Na3PuO4 in Fmmm, +3.6% biaxial strain in the (001) plane by PBE0 => net spin moment 0.38 μ_B/atom
Sr3Al3Si2NbO14 in P321 by CHGNet 0.3.0+D3(BJ) (machine-learned potential) => lowest zone-center optical phonon frequency (negative if imaginary) 73.70 cm-1
h-TiAl2, at 4.5 GPa by DFT (r2SCAN) => atomic volume 15.2 A^3/atom; vs experiment: TiAl2 (Cmmm) at ambient pressure: volume = 16.09 Å³/atom (diffraction)
ScTe2 in Immm, no. 71, +1.5% axial strain along [010] at fixed cross-section by DFT (r2SCAN) (remark: doubtful) => strain energy per atom 2.097 meV per atom
C6H10Cl4N4Pt in P-1, no. 2 by HSE06+D3 => lattice constant a 7.063 Å, cell length b 7.210 Å, unit-cell parameter c 7.284 Å, D_calc 2.469 g/cc, average nearest-neighbor distance ⟨dNN⟩ 1.275 Å, min. Cl–1NN distance 2.081 Å; vs experiment: a = 7.022 Å (293 K, powder X-ray diffraction, on the paper's own axes)
Ta3NbFe4Co4Ga4 in P-43m, no. 215, biaxially strained by +1.5% in the (111) plane by DFT (r2SCAN) => DOS within ~0.4 eV of EF 0.528 states/eV per atom, DOS spin polarization near EF 56.79 %, largest atomic spin magnetic moment 0.770 μ_B
La4As2SbBi in P2/m by hybrid DFT (HSE06) => DOS within ~0.2 eV of EF 0.062 states/eV per atom
Co7PdNi2 in P3m1, no. 156 by SevenNet-l3i5 (machine-learned potential) => C44 59.57 GPa, Poisson's ratio (Hill) 0.347, aggregate compressional wave velocity VP 5.795 km/s, polycrystalline transverse sound velocity 2.806 km/s, elastic Debye temperature θD 416.3 K
IrCuAl2 in Cmme, -2.4% uniaxial strain along [010] by WC => DOS within ~0.2 eV of EF 0.088 states/eV per atom
C6H12 in P21/c, at 2 GPa by non-SCC DFTB+LJ (tight binding) (remark: doubtful) => conduction-band effective mass 7.12 m₀
Nb5MoCo4 in P4/mmm, no. 123 by SevenNet-l3i5 (machine-learned potential) => K0 196 GPa
Fr2AsOF5 in I4mm, no. 107 by DFT-PBEsol (remark: doubtful: the cell isn't fully relaxed) => harmonic average of the effective mass of holes over crystal directions 2.500 m₀, modulus of rigidity (Hill average) 5.76 GPa, Young's modulus (Voigt–Reuss–Hill average) 15.58 GPa, C11 25.10 GPa, C12 13.48 GPa
C24H18NPS in P-1, at 2 GPa by RS-DDH => calculated direct gap Eg,dir 4.624 eV
K2ScTlBr6 in R3, no. 146 by PET-MAD-S 1.6+D3(BJ) (machine-learned potential) => K0 15 GPa
ScTaC2 in Pmmn, no. 59, uniaxial [100] strain of -2% by DFT-PBEsol => atomic volume 11.3 A^3/atom
CoNi2Al8 in P-1, no. 2 by MACE-MPA-0 (machine-learned potential) => modulus of rigidity (Hill average) 50.47 GPa, Young's modulus (Voigt–Reuss–Hill average) 129.5 GPa, Poisson's ratio (Hill) 0.283, aggregate compressional wave velocity VP 6.511 km/s, polycrystalline transverse sound velocity 3.582 km/s, elastic Debye temperature θD 481.4 K
AgCd2GaS4 in Pmn21, -3.6% uniaxial strain along [001] by DFT (r2SCAN) => harmonic average of the effective mass of holes over crystal directions 0.546 m₀, strain energy per atom 7.084 meV per atom, σ (uniaxial, tension positive) -2.497 GPa
Cd3ZnSe3Te in Pmm2, no. 25 by MN12-SX => calculated energy gap 1.36 eV
CoPdSe3 in R3c, no. 161 by DFT-PBEsol => DOS within ~0.2 eV of EF 0.723 states/eV per atom
RbKNaSb in P63mc by DFT (r2SCAN) => atomic volume 39.5 A^3/atom
BaCaCdAs2 in Cmc21 by BLYP => harmonic average of the effective mass of holes over crystal directions 0.225 m₀
RhMnNi2Se8 in C2/m, at 4 GPa by rVV10 (remark: not the ground state) => calculated energy gap 0.00 eV
VSSe in Cm by rev-vdW-DF2 => atomic volume 18.4 A^3/atom
HfRh4Zn2Si in P4/mmm by rMS-RPBEl => calculated energy gap 0.00 eV
In3AlN2As2 in Pm by DFT (r2SCAN) => E_f -0.20 eV atom⁻¹
SbTe2 in C2/m, no. 12 by DFT-PBEsol => DOS within ~0.2 eV of EF 0.428 states/eV per atom
TaW3Se8 in Pmm2 by HSE06+D3(BJ) => DOS within ~0.4 eV of EF 0.188 states/eV per atom
Cu2CdHfSe4 in Aem2, no. 39 by SG4 (remark: doubtful: it includes the strain energy of another functional's geometry) => E_f -0.45 eV atom⁻¹
TiNbPtSi3 in Amm2, no. 38 by PET-OMat-S (machine-learned potential) => K0 140 GPa
USb2 (uranium diantimonide) in P4/nmm, no. 129 by hybrid DFT (HSE06) (remark: not the ground state) => atomic volume 27.5 A^3/atom; vs experiment: volume = 26.59 Å³/atom (diffraction)
Sb4SeSTe4 in Pm by r2SCAN+D3(BJ) => calculated energy gap 0.30 eV
monoclinic Ba2BiTaO6, -4.5% axial strain along [010] at fixed cross-section by PET-OMat-S+D3(BJ) (machine-learned potential) => strain energy per atom 22.11 meV per atom, σ (uniaxial, tension positive) -10.34 GPa